Simulation summary

With PET-OMAD-S (machine-learned potential), we obtain for ZrMoO4 in P21 a shear modulus (Hill average) of 81.63 GPa and a Young's modulus (Hill average) of 215.0 GPa. With rigid-ion Morse (force field), we obtain for BaGe2O5 (barium digermanate) in P-1 a shear modulus (Hill average) of 62.00 GPa, a Young's modulus (Hill average) of 154.2 GPa, a Poisson's ratio (Hill average) of 0.243, a longitudinal speed of sound in a polycrystal of 5.502 km/s, a transverse speed of sound in a polycrystal of 3.205 km/s and an elastic Debye temperature of 456.5 K. Calculations on CoCuSn2 in Pnnm with SevenNet-0 (machine-learned potential) yield a shear modulus (Hill average) of 28.03 GPa and a Young's modulus (Hill average) of 76.60 GPa. Calculations on HfWO4 in P4/mmm with PET-OMat-S (machine-learned potential) yield a shear modulus (Hill average) of 133.4 GPa, a Young's modulus (Hill average) of 339.9 GPa, a Poisson's ratio (Hill average) of 0.274, a longitudinal speed of sound in a polycrystal of 6.270 km/s, a transverse speed of sound in a polycrystal of 3.501 km/s and an elastic Debye temperature of 524.3 K. With GGA-PBEsol, we obtain for Mg2PCl in P-6m2 a shear modulus (Hill average) of 18.47 GPa and a Young's modulus (Hill average) of 49.41 GPa. With PET-OMAD-S (machine-learned potential), we obtain for Y6ScAlN8 in R-3m a shear modulus (Hill average) of 108.9 GPa, a Young's modulus (Hill average) of 270.3 GPa, an elastic constant C11 of 314.6 GPa, an elastic constant C12 of 112.6 GPa, an elastic constant C13 of 96.04 GPa and an elastic constant C33 of 327.3 GPa. Calculations on Sn2GeSi7 in R3m with PET-OMAD-S (machine-learned potential) yield a shear modulus (Hill average) of 35.15 GPa, a Young's modulus (Hill average) of 90.45 GPa, an elastic constant C11 of 123.1 GPa, an elastic constant C12 of 46.72 GPa, an elastic constant C13 of 39.58 GPa and an elastic constant C33 of 137.7 GPa. Calculations on BeTeO4 in I-4 with GGA-PBEsol yield a shear modulus (Hill average) of 17.22 GPa, a Young's modulus (Hill average) of 40.97 GPa, an elastic constant C11 of 54.32 GPa, an elastic constant C12 of -8.57 GPa and an elastic constant C13 of 17.26 GPa. Calculations on WMoTe4 in P-6m2 with LDA+SOC yield a shear modulus (Hill average) of 37.49 GPa, a Young's modulus (Hill average) of 88.06 GPa, an elastic constant C11 of 143.6 GPa, an elastic constant C12 of 29.66 GPa, an elastic constant C13 of 14.22 GPa and an elastic constant C33 of 52.94 GPa. Calculations on trigonal tellurium with LDA (remark: doubtful) yield a shear modulus (Hill average) of 25.65 GPa, a Young's modulus (Hill average) of 63.68 GPa, an elastic constant C11 of 60.63 GPa, an elastic constant C12 of 15.18 GPa, an elastic constant C13 of 37.61 GPa and an elastic constant C33 of 95.12 GPa. In experiments on it, the shear modulus is 15.7 GPa (A8), the Young's modulus is 40 GPa (hexagonal), the C11 is 33 GPa, the C12 is 8.45 GPa (single crystal), the C13 is 25.7 GPa (single crystal) and the C33 is 72.2 GPa (single crystal, 295 K, sound velocity). Calculations on Sr2BiNbO6 in Amm2 with GGA-PBEsol yield a shear modulus (Hill average) of 10.59 GPa, a Young's modulus (Hill average) of 29.19 GPa, a Poisson's ratio (Hill average) of 0.379, a longitudinal speed of sound in a polycrystal of 3.608 km/s and a transverse speed of sound in a polycrystal of 1.595 km/s. With PET-OMat-S (machine-learned potential), we obtain for In3GaSb4 in R3m a shear modulus (Hill average) of 18.10 GPa, a Young's modulus (Hill average) of 46.91 GPa, an elastic constant C11 of 66.05 GPa, an elastic constant C12 of 26.86 GPa, an elastic constant C13 of 21.04 GPa and an elastic constant C33 of 75.32 GPa. Calculations on MgSnS2 in P4/mmm (on the lattice of MgSnSe2) with MACE-MPA-0 (machine-learned potential) yield a shear modulus (Hill average) of 18.10 GPa, a Young's modulus (Hill average) of 46.21 GPa, an elastic constant C11 of 60.18 GPa, an elastic constant C12 of 18.07 GPa, an elastic constant C13 of 25.74 GPa and an elastic constant C33 of 50.64 GPa. With PET-OMAD-S+D3(BJ) (machine-learned potential), we obtain for HgZnS2 in P3m1 a shear modulus (Hill average) of 21.11 GPa, a Young's modulus (Hill average) of 57.56 GPa, an elastic constant C11 of 92.64 GPa, an elastic constant C12 of 54.94 GPa, an elastic constant C13 of 52.78 GPa and an elastic constant C33 of 130.2 GPa. With r²SCAN, we obtain for GaSc2N3 in I4/mmm a shear modulus (Hill average) of 146.5 GPa, a Young's modulus (Hill average) of 356.9 GPa, an elastic constant C11 of 423.0 GPa, an elastic constant C12 of 61.60 GPa and an elastic constant C13 of 140.8 GPa. Calculations on Co3PtSiGe in Pm with SevenNet-0 (machine-learned potential) yield a shear modulus (Hill average) of 34.23 GPa and a Young's modulus (Hill average) of 96.71 GPa.